GaAuO<sub>2</sub> in P6<sub>3</sub>/mmc, using the AgGaO<sub>2</sub> cell parameters; MACE-MPA-0 (machine-learned potential) (remark: without LO-TO splitting); highest zone-center phonon 586 cm⁻¹
MnCdNa<sub>2</sub>Cl<sub>6</sub> in R3; PET-OMat-S (machine-learned potential) (remark: without LO-TO splitting); highest zone-center phonon 248 cm⁻¹
layered LiCrO2 in R-3m, -1.6% uniaxial strain along [0001]; MACE-MPA-0 (machine-learned potential) (remark: not the ground state; without LO-TO splitting); highest zone-center phonon 517 cm⁻¹; vs experiment: unstrained LiCrO2 (R-3m): highest zone-centre phonon 589 cm⁻¹ (powder, Raman scattering at ambient conditions)
Al<sub>2</sub>In<sub>2</sub>SbAs<sub>3</sub> in P3m1; GAM (remark: without LO-TO splitting); highest zone-center phonon 334 cm⁻¹
Pb10SSeTe8 in C2/m; PET-OMat-S (machine-learned potential) (remark: without LO-TO splitting); highest zone-center phonon 170 cm⁻¹
K2CdGeO4 in I-4; DFT (PBEsol) (remark: without LO-TO splitting); highest zone-center phonon 720 cm⁻¹
Sr2Ni4Mg3Zn3 in P2/m; PET-OMat-S (machine-learned potential) (remark: without LO-TO splitting); highest zone-center phonon 340 cm⁻¹
B<sub>4</sub>BiAsSb<sub>2</sub> in Amm2; MACE-MPA-0 (machine-learned potential) (remark: without LO-TO splitting); highest zone-center phonon 500 cm⁻¹